First-principles data

Formula	Space group	Case	lab value	Method	Remark	Result
tungsten disulphide	-	isolated sheet	-	Stillinger-Weber (force field)	-	highest Γ-point phonon frequency of the simulation cell 486.4 cm-1
gallium(II) chloride	Pnna	-	-	HSE06@PBE	-	calculated minimum vertical band gap 4.585 eV
rutile stannic oxide(001) surface	P4₂/mnm	8.0 Å film	-	GGA-PBEsol	-	mean nearest-neighbour (NN) spacing 2.009 Å; film thickness (nucleus to nucleus) 6.665 Å; shortest interatomic distance 1.969 Å
SnSSe(110) surface	I4₁md	5.3 Å film	-	GGA-PBEsol	-	CBM depth below vacuum 4.72 eV
BaSrO2	P4/mmm	(110) surface, 10.7 Å film	-	rigid-ion Morse (force field)	-	specific surface energy 0.53 J/m2
cadmium(II) sulfide(101̄0) surface	P6₃mc	10.9 Å film	CdS (phase not stated): ionisation energy = 7.26 eV (photothreshold)	GGA-PBEsol	-	ionisation energy 5.81 eV
alpha-quartz silicon dioxide(0001) surface	P3₂21	10.9 Å film	SiO2 (quartz, P3121): mean surface energy = 0.78 J/m² (powder)	GGA-PBEsol	-	specific surface energy 2.40 J/m2
D022 titanium trialuminide	-	-	-	GGA-PBE	-	N(E) within ~0.4 eV of EF 0.440 states/eV per atom
h-Al₂Ti(100) surface	-	7.9 Å film	-	RPBE	-	N(E) within ~0.2 eV of EF 0.769 states/eV per atom
BiSb₃Te₆	Cm	neutral bismuth-on-tellurium antisite defect (next to 2 Sb), 30-atom cell	-	PBE+D3(BJ)	-	N(E) within ~0.4 eV of EF 0.225 states/eV per atom
L12 scandium trialuminide(111) surface	Pm3̄m	11.8 Å film	-	GGA-PBEsol	-	mean nearest-neighbour (NN) spacing 2.842 Å; film thickness (nucleus to nucleus) 9.666 Å; shortest interatomic distance 2.830 Å
ordered In₀.₅Ga₀.₅P₀.₅As₀.₅(112̄0) surface	R3m	6.2 Å film	-	GGA-PBE	-	calculated VBM–CBM gap 0.57 eV
RuOCl₂	Immm	isolated sheet, 1 layer	-	PBE+D3(BJ)	-	mean nearest-neighbour (NN) spacing 2.114 Å; vertical distance between the top and bottom atoms 3.243 Å; unit cell dimension a 3.532 Å; unit-cell parameter b 3.661 Å
Ga₂AlN₃	Cmc2₁	-	-	PBE+D3	doubtful: it includes the strain energy of another functional's geometry	formation energy -0.79 eV atom⁻¹
fcc copper	-	-	-	GGA-PBEsol	-	N(E) within ~0.4 eV of EF 0.286 states/eV per atom
B3 aluminium antimonide(110) surface	-	6.6 Å film	-	GGA-PBE	doubtful: it includes the strain energy of another functional's geometry	specific surface energy 0.61 J/m2
NiPdSi₂(100) surface	Pmn2₁	6.8 Å film	-	r²SCAN	-	WF 4.67 eV
ordered Sb₂S₁.₅Se₁.₅	-	isolated sheet	-	PET-OMat-S (machine-learned potential)	doubtful: it includes the strain energy of another functional's geometry	formation energy -0.24 eV atom⁻¹
AlGaInScS₆	R3	-	-	PW91	doubtful: it includes the strain energy of another functional's geometry	ΔH_mix relative to In₂GaAlS₆ (R3) and Sc₂GaAlS₆ (R3) -1.906 meV atom⁻¹
Ga₅InN₆(101̄0) surface	P31m	14.6 Å film	-	PW91	-	ionisation energy 6.06 eV
titanium(IV) selenide	-	scandium replacing titanium in a sheet, 25% Sc	-	LDA+SOC	doubtful	WF 6.15 eV
beta-BaZn2As2	I4/mmm	-	BaZn2As2 (Pnma): volume = 23.19 Å³/atom (diffraction)	GGA-PBEsol	-	V/N 22.2 Å^3/atom
PdPtGe2	Pmn21	-	-	GGA-PBE	-	N(E) within ~0.4 eV of EF 0.299 states/eV per atom; ΔH_mix relative to PtGe (Pnma) and PdGe (Pnma) -12.73 meV atom⁻¹
GaAgAsBr(010) surface	Cc	8.3 Å film	-	GGA-PBEsol	-	mean nearest-neighbour (NN) spacing 2.467 Å; film thickness (nucleus to nucleus) 6.907 Å; shortest interatomic distance 2.395 Å